First-principles data

## KAgC2 (space group P42/mmc)
HSE06+BSE results
EB of the lowest-lying direct exciton: 1.096 eV
lowest optically allowed excitonic transition energy: 2.987 eV
reflectance at 589 nm: 13.41 %
refractive index at 589 nm: 2.156

## tetragonal YTi2Al4 (space group I4/mmm, tetragonal)
MACE-MPA-0 (machine-learned potential) results
bulk modulus: 88 GPa

## Cd2Hg4Se3Te3 (space group P3m1)
DFT (PBEsol) results
remark: without LO-TO splitting
top zone-centre optical mode: 178 1/cm

## tetragonal strontium titanate (SrTiO3) (space group P4mm, tetragonal)
SevenNet-l3i5+D3(BJ) (machine-learned potential) results
mean atomic volume: 12.0 Å^3/atom
measured: SrTiO3 (Pm-3m): volume = 11.91 Å³/atom (diffraction)

## monoclinic Ba2Ag2S2Se (space group C2/m, monoclinic)
DFT (PBEsol) results
remark: without LO-TO splitting
top zone-centre optical mode: 249 1/cm

## rhombohedral ZnIrF6 (space group R-3, rhombohedral)
r2SCAN meta-GGA results
E_form: -2.00 eV per atom

## rhombohedral VHfTaS6 (space group R-3, rhombohedral), 100% unlike-species pairs, R-3 ordering
GAM results
density of states within about 0.4 eV of the Fermi energy: 0.390 states/eV per atom
spin polarisation near the Fermi level: 93.32 %
maximum atom-resolved spin moment: 1.838 μ_B

## tetragonal Co3Ni (space group I4/mmm, tetragonal)
TM results
calculated band-gap energy: 0.00 eV

## cubic K2MgPbI6 (space group Fm-3m, cubic)
PET-OMAD-S (machine-learned potential) results
remark: without LO-TO splitting
top zone-centre optical mode: 187 1/cm

## PdPt2AgO6 (space group Cmmm), +2.4% biaxial strain in the (001) plane, other dimensions held
r2SCAN meta-GGA results
⟨dNN⟩: 2.072 Å
shortest center-to-vertex distance in the Ag coordination polyhedron: 2.363 Å
longest Ag–neighbour distance in the first coordination sphere: 2.614 Å

## monoclinic K3CeP2S8 (space group P21/c, monoclinic)
MVS results
net spin moment: 0.07 μB per atom

## tetragonal Na2AgPS4 (space group I-4, tetragonal)
DFT-LDA results
electron effective mass: 1.03 m_e

## rhombohedral HgZn2S2Se (space group R3m, rhombohedral)
HSE06 hybrid DFT results
calculated lowest direct band-gap energy E_dir: 1.040 eV

## tetragonal Ru2Mo2Si3Ge (space group P4mm, tetragonal)
HSE06 hybrid DFT results
mean atomic volume: 13.3 Å^3/atom

## PbMn2F6 (space group P-31m), on the lattice of PbCo2F6
MS-PBEl results
electron effective mass: 0.62 m_e

## IrGa2Al6 (space group P-62m)
DFT (PBEsol) results
frequency of the lowest Γ-point optical mode (negative values denote imaginary frequencies): 92.12 1/cm

## Nb3AlN2 (space group P63/mmc)
MS0 results
density of states within about 0.4 eV of the Fermi energy: 0.561 states/eV per atom

## rhombohedral YCr2AlO6 (space group R3, rhombohedral), 100% unlike-species pairs, R3 ordering
PET-OMat-S+D3(BJ) (machine-learned potential) results
mean atomic volume: 10.6 Å^3/atom

## rhombohedral Rh2Pd3 (space group R-3m, rhombohedral), pressure: 2 GPa
DFT (PBEsol) results
density of states within about 0.2 eV of the Fermi energy: 1.698 states/eV per atom

## rhombohedral La2FeZnO6 (space group R-3, rhombohedral)
PET-OMat-S (machine-learned potential) results
mean atomic volume: 12.4 Å^3/atom

## Mg3La3NiPd2 (space group P-62m), +2% biaxial strain in the (10-10) plane
DFT (PBEsol) results
mean atomic volume: 23.0 Å^3/atom

## tetragonal GdBi2O4Cl (space group P4/mmm, tetragonal), biaxial ε∥ = -1%, (001) plane
HSE06 hybrid DFT results
frequency of the lowest Γ-point optical mode (negative values denote imaginary frequencies): 58.01 1/cm

## hexagonal SrPdGa (space group P-62m, hexagonal)
DFT (PBEsol) results
bulk modulus: 64 GPa

## monoclinic Mn2Hg2SeTe3 (space group Cm, monoclinic)
DFT (PBEsol) results
remark: doubtful: it relaxed to a cell whose proportions differ from the given one's by over 8%
mean atomic volume: 30.8 Å^3/atom